Calculations on Cu2HfTe3 (P21/m) with r2SCAN+rVV10 yield an average volume per atom of 25.7 Å3/atom. When Cu2HfTe3 (C2/m) is measured, the volume is 24.42 Å³/atom (diffraction).

With r2SCAN meta-GGA, we obtain for Li3Ag3P2S8 (P1, No. 1) an average volume per atom of 20.5 Å3/atom.

Calculations on Cs2PbGa3F12 (R-3m, No. 166) with r2SCAN meta-GGA yield an average volume per atom of 16.5 Å3/atom.

Calculations on SrUNbO6 (P-31c, No. 163) with r2SCAN+U yield an average volume per atom of 15.6 Å3/atom.

With r2SCAN+rVV10, we obtain for Bi(HF)(BF4)2F (P21/m, No. 11) an average volume per atom of 11.6 Å3/atom.

Calculations on Ti6PtGa5 (Immm, No. 71) with r2SCAN meta-GGA yield an average volume per atom of 15.5 Å3/atom.

Calculations on CaZnOS (Pca21) with r2SCAN meta-GGA yield an average volume per atom of 17.7 Å3/atom.

Calculations on RaYCuSe3 (Cmcm) with r2SCAN+rVV10 yield an average volume per atom of 26.4 Å3/atom.

Calculations on Zn4MnTe4Se (I-4) with r2SCAN+rVV10 yield an average volume per atom of 27.4 Å3/atom.

With r2SCAN meta-GGA, we obtain for Zr5ZnIn3 (P63/mcm, No. 193) an average volume per atom of 21.6 Å3/atom.

Calculations on LiTaO3 (C2/m, No. 12) with r2SCAN meta-GGA yield an average volume per atom of 12.0 Å3/atom. In the lab, LiTaO3 (R3c) shows a volume of 10.57 Å³/atom (293 K, diffraction).

Calculations on CsMo(SO4)2 (P-3) with r2SCAN+U yield an average volume per atom of 15.9 Å3/atom.

With r2SCAN+rVV10, we obtain for Ni2SnSe3 (R-3m) an average volume per atom of 19.2 Å3/atom.

With r2SCAN+U, we obtain for Na4Ni5(PO4)2(P2O7)2 (P21/c, No. 14) an average volume per atom of 11.4 Å3/atom.

With r2SCAN+rVV10, we obtain for C11H7ClO3 (P-1, No. 2) an average volume per atom of 10.1 Å3/atom. Measurements on it find a volume of 10.48 Å³/atom (100 K, diffraction).

Calculations on Ba2UTiTe7 (Pnma, No. 62) with r2SCAN+rVV10 yield an average volume per atom of 33.3 Å3/atom.